Simulation summary

PBE+D3(BJ) run on InGaAl2N4 [I-42m, No. 121], +2.25% [100]/[001] shear strain finished: E_strained − E_unstrained = 2.567 meV per atom, shear stress = 3.056 GPa
LAK run on lanthanum orthotantalate [P-4m2, No. 115] finished: volume = 13.0 Å³/atom; vs measured: LaTaO4 (Cmc21): volume = 13.63 Å³/atom (diffraction)
PET-OMat-S+D3(BJ) (machine-learned potential) run on ordered Ge0.25Si0.75O2 [C2, No. 5], biaxially strained by -1% in the (100) plane finished: E_strained − E_unstrained = 0.405 meV per atom, average in-plane stress (tensile positive) = -0.470 GPa
MACE-MPA-0 (machine-learned potential) run on perovskite rubidium manganese trifluoride [Pm-3m, No. 221] finished: volume = 16.2 Å³/atom
LDA run on indium(III) phosphide [P6_3mc, No. 186], at a pressure of 10 GPa finished: calculated band-gap energy = 1.24 eV; vs measured: InP (P63mc): band gap = 1.42 eV (nanostructure, 300 K, photoluminescence)
r2SCAN run on NaCrSe2 [R-3m, No. 166], biaxially strained by +1% in the (0001) plane finished: a = 3.796 angstrom, unit-cell edge length c = 20.11 angstrom, ρ = 4.624 g cm⁻³, average distance from each atom to its closest neighbor = 2.674 angstrom, shortest Se–X distance (X in the first shell) = 2.577 angstrom, distance from Se to its farthest first-shell neighbor = 2.577 angstrom; vs measured: unstrained NaCrSe2 (α-NaFeO2 type, R-3m): a = 3.708 Å (hexagonal axes)
PW91 run on HgNCl [P2_1/c, No. 14], at a pressure of 4 GPa finished: hole effective mass mh* harmonically averaged over directions = 0.431 mₑ
SevenNet-l3i5 (machine-learned potential) run on Sr2SnPbO6 [P4/mmm] finished: polycrystalline shear modulus in the Voigt-Reuss-Hill approximation = 52.51 GPa, aggregate Young's modulus Y (VRH) = 137.4 GPa, elastic stiffness c11 = 233.8 GPa, elastic stiffness c12 = 62.01 GPa, elastic stiffness c13 = 61.88 GPa, elastic stiffness c33 = 234.5 GPa
MACE-MPA-0 (machine-learned potential) run on Al4P2AsSb [P-42m, No. 111], under uniaxial strain of -1.2% in the [110] direction (remark: without LO-TO splitting) finished: highest Γ-point phonon frequency = 377 1/cm
PBEsol run on fluorite calcium difluoride, biaxially strained by -1.2% in the (001) plane finished: calculated band-gap energy = 7.30 eV; vs measured: unstrained CaF2 (Fm-3m): band gap = 12.1 eV
AM05 run on Ti2V2Mn2FeCo [P4mm], +2% uniaxial strain along [001] finished: magnetic moment per atom = 0.06 Bohr magnetons per atom
LDA run on CrMn2GaN [P4/mmm, No. 123], ordered, space group P4/mmm, 33% unlike pairs finished: magnetic moment per atom = 0.41 Bohr magnetons per atom
RPBE+U run on delafossite copper tantalum nitride [R-3m, No. 166], biaxially strained by -0.8% in the (10-10) plane (remark: doubtful) finished: electron band mass = 0.42 mₑ
PET-OMat-S (machine-learned potential) run on CoCu [C2/m, No. 12], C2/m site ordering finished: compression modulus = 167 GPa
r2SCAN run on ordered Sc0.75Al0.25N [P4/mmm, No. 123] finished: minimum optical phonon frequency ω_min at the Γ point (imaginary modes negative) = -87.27 1/cm
PBEsol run on RuNiSi4 [R-3m, No. 166], at a pressure of 4 GPa finished: electronic DOS in a window of about ±0.2 eV centered on the Fermi energy = 0.339 states/eV per atom
PET-OMat-S (machine-learned potential) run on WMoAl10 [P312], at 12 GPa finished: volume = 14.2 Å³/atom
PBE run on La3YO6 [P3m1, No. 156] (remark: doubtful) finished: electron band mass = 1.62 mₑ
PBEsol run on CrMoO6 [P4/mmm, No. 123] (remark: doubtful) finished: magnetic moment per atom = 0.00 Bohr magnetons per atom
SevenNet-0 (machine-learned potential) run on YFeSi [P4/nmm, No. 129] finished: E_f = -0.68 eV atom⁻¹
PBE run on caesium cadmium bromide [P6_3/mmc, No. 194] finished: volume = 37.3 Å³/atom; vs measured: CsCdBr3 (P63mc): volume = 34.87 Å³/atom (293 K, diffraction)
HSE03+SOC run on ordered InAs0.5Sb0.5 [P-4m2, No. 115] (remark: doubtful: the gap is so narrow that the bands may be crossed or inverted) finished: calculated minimum direct energy gap = 0.069 eV; vs measured: InAs0.5Sb0.5 (alloy, zinc blende, F-43m): band gap = 0.11 eV (film, 5 K, magneto-infrared transmission)
PBEsol run on gallium(III) antimonide finished: volume = 28.5 Å³/atom
PBE run on rhombohedral Sb [R-3m], +2.25% biaxial strain in the (11-20) plane, other dimensions held (remark: doubtful) finished: E_strained − E_unstrained = 7.459 meV per atom